Simulation summary

| crystal | symmetry | case | measured | theory | remark | theoretical smallest direct gap [eV] |
|---|---|---|---|---|---|---|
| K₂TaNbO₆ | R3m, rhombohedral | - | - | DFT (PBE) | - | 2.004 |
| Cu₂ScGaO₄ | Imm2, orthorhombic | - | - | r2SCAN meta-GGA | - | 1.796 |
| ZnAl2O4 spinel | Fd-3m | -2.4% biaxial strain in the (001) plane, other dimensions held | - | HSE06@PBE | - | 6.111 |
| 3C-SiC | F-43m | -1% biaxial strain in the (001) plane | unstrained SiC (3C, F-43m): smallest direct gap 6.0 eV (298 K) | PBE0@PBE | - | 6.390 |
| stannite Cu₂CdSnSe₄ | I4̄2m, tetragonal | - | band gap 0.96 eV | HSE06 hybrid DFT | - | 0.609 |
| InAlN2 | I-42d | +3.6% biaxial strain in the (001) plane | Al0.5In0.5N (alloy, wurtzite, P63mc): optical gap 2.56 eV (film, sputtered on sapphire, degenerate n-type 10^20-10^21 cm-3, Burstein-Moss shifted) | GW (G0W0@PBE) | - | 2.050 |
| AlNbO₄ | P4̄m2, tetragonal | lattice parameters set to ScNbO₄ values | - | HSE06 hybrid DFT | - | 3.103 |
| A-type Y2O3 | P-3m1 | - | Y2O3 (Ia-3): band gap 5.6 eV (approximate value) | GW (G0W0@PBE) | - | 5.906 |
| orthorhombic NaTaO₃ | Pnma, orthorhombic | +2% [001] uniaxial strain | unstrained NaTaO3 (perovskite, Pnma): band gap 4.0 eV (approximate) | DFT (PBEsol) | - | 2.456 |
| GeSiN₂O | P2₁, monoclinic | under biaxial strain of -1.5% in the (010) plane | - | HSE06@PBE | - | 5.645 |
| ordered Hg₀.₅Zn₀.₅Te | P3m1, trigonal | - | - | TPSS | doubtful: the gap is so narrow that the bands may be crossed or inverted | 0.086 |
| BPO4 | P21 | at 15 GPa | - | DFT (PBEsol) | - | 7.384 |
| Sc3AlN4 | R-3m | - | - | r2SCAN meta-GGA | - | 1.910 |
| ordered Sn₀.₅Si₀.₅O₂ | P3̄m1, trigonal | - | - | WC | - | 1.862 |
| La2Sn2O7 | Fd-3m | on the lattice of La2Pt2O7 | unstrained La2Sn2O7 (pyrochlore, Fd-3m): band gap 4.3 eV | HSE06@PBE | - | 4.994 |
| SbSCl | Pnma | - | - | r²SCAN+D3(BJ) | - | 2.062 |
| orthorhombic tridymite (SiO₂) | C222₁, orthorhombic | uniaxially strained by +3% along [010], zero transverse strain | unstrained SiO2 (P42/mnm): optical gap 8.75 eV (single crystal, 290 K, optical absorption threshold) | HSE06@PBE | - | 7.330 |
| InGa2AlO6 | Cm | +3% uniaxial strain along [010] | - | HSE06@PBE | - | 3.930 |
| SrCd₂As₂ | P3̄m1, trigonal | - | - | optB88-vdW | - | 0.146 |
| ordered Ge₀.₂₅Si₀.₇₅ | Cm, monoclinic | +0.5% [100] uniaxial strain | - | DFT-LDA | - | 0.577 |
| NaZnAs | P4/nmm | +1.5% biaxial strain in the (001) plane | - | DFT (PBE) | - | 0.358 |
| Sn₂SbS₂Cl₃ | Cmc2₁, orthorhombic | - | - | DFT-LDA | - | 0.902 |
| ordered WSe₀.₅Te₁.₅ | P3m1, trigonal | - | - | GW (G0W0@PBE) | doubtful | 1.337 |
| CdZnSSe | P3m1, trigonal | uniaxially strained by -2.4% along [0001], zero transverse strain | Cd0.5Zn0.5S0.5Se0.5 (wurtzite, P63mc): band gap 2.43 eV (film, 300 K, optical transmission) | HSE06@PBE | - | 1.678 |
| Sb2SSe2 | P3m1 | at 3 GPa | Sb2SSe2 (alloy, Pnma): band gap 1.25 eV (nanostructure, optical absorption) | r2SCAN meta-GGA | - | 0.369 |
| Sn2SiGeO8 | Immm | - | - | r2SCAN meta-GGA | - | 1.811 |
| SI₂ | P4₂/mnm, tetragonal | lattice parameters set to SeI₂ values | - | rSCAN | - | 1.025 |
| BaSrHf₂O₆ | P4/mmm, tetragonal | at 9 GPa | - | HSE06@PBE | - | 5.736 |
| ordered CdS₀.₅Se₀.₅ | P3m1, trigonal | - | - | PW91 | - | 0.639 |
| WMoS2Te2 | P3m1 | -1.5% biaxial strain in the (0001) plane | - | PBE0@PBE | - | 2.526 |
| R-phase BiFeO₃ | - | - | - | DFT-LDA | - | 0.780 |
| BaPbSn₂O₆ | Amm2, orthorhombic | under biaxial strain of -0.8% in the (001) plane | - | MS2 | - | 1.873 |